First-principles data

Task: estimate the GGA-PBEsol result for the (001) surface of ZrCuSi (Pnma) (10.8 Å film).
Answer: mean density of states in a window of roughly ±0.2 eV centred on EF 0.698 states/eV per atom

Q: What does TM give for BiCsKLaSe4 (P2/m) (remark: doubtful)?
A: The electron band mass is 0.32 mₑ.

Task: estimate the LDA result for a 2D form of ordered SnS1.2Se0.8 (C2/m) (layer number N = 1) (remark: doubtful: it includes the strain energy of another functional's geometry).
Answer: formation energy -0.4 eV/atom

Task: estimate the PET-OMAD-S+D3(BJ) (machine-learned potential) result for Rh8Al5Ga3 (P1).
Answer: bulk elastic modulus 198 GPa

Q: What does HSE give for Br substituting for Se (site 2 of 3) in BaSe3 (P21212) (1 in 24)?
A: The computed width of the largest electronic gap close to EF is 0.241 eV and the computed energy gap between occupied and unoccupied states is 0.000 eV.
In experiments on undoped BaSe3 (P-421m), the band gap is 1.6 eV (powder, optical absorption edge).

Task: estimate the HSE06+D3(BJ) result for a neutral selenium monovacancy (site 4 of 7) in ordered PtS0.25Se1.75 (P3m1) (36-atom supercell).
Answer: mean density of states in a window of roughly ±0.4 eV centred on EF 0.153 states/eV per atom

Q: What does GGA-PBEsol give for a neutral Ti vacancy in TiTaCo3Cu (R3m) (24-atom cell, from the pure elements)?
A: The formation energy E_f is 3.1 eV.

Q: What does optPBE-vdW give for a 2D form of SbSnTe3 (P21/m) (layer number N = 1)?
A: The mean density of states in a window of roughly ±0.2 eV centred on EF is 0.491 states/eV per atom.